Ga2PAs (P-4m2) / DFT-r2SCAN / ΔE_f: -0.48 eV/atom
NiCuAl4 (Cmmm) / PET-OMat-S (machine-learned potential) / ΔE_f: -0.23 eV/atom
PdAu7 (Fm-3m) / DFT-PBE / ΔE_f: -0.04 eV/atom
LiMoP2O8 (P3) / DFT-r2SCAN (remark: doubtful: it includes the strain energy of another functional's geometry) / ΔE_f: -2.14 eV/atom
Mg2Zn3S5 (R3m) / DFT-PBEsol / ΔE_f: -1.05 eV/atom
TlGaAlSb3 (Imm2) / PBE+D3(BJ) (remark: doubtful: it includes the strain energy of another functional's geometry) / ΔE_f: 0.02 eV/atom
InLiSe (P4/mmm) / DFT-PBE / ΔE_f: -0.51 eV/atom
Ta2N (P-31m) / MACE-MPA-0 (machine-learned potential) / ΔE_f: -0.91 eV/atom; vs experimental value: formation enthalpy -270.7 kJ/mol (298.15 K, combustion bomb calorimetry)
HfZr2SiO8 (R-3m) / DFT-PBEsol / ΔE_f: -3.08 eV/atom
LiBaLaTeO6 (F-43m) / DFT-PBE / ΔE_f: -2.23 eV/atom
Sr6GaAs5 (P63/mcm) / DFT-PBEsol / ΔE_f: -1.03 eV/atom
BaCaHf2O6 (P4/mmm) / vdW-DF-cx (remark: doubtful: it includes the strain energy of another functional's geometry) / ΔE_f: -3.60 eV/atom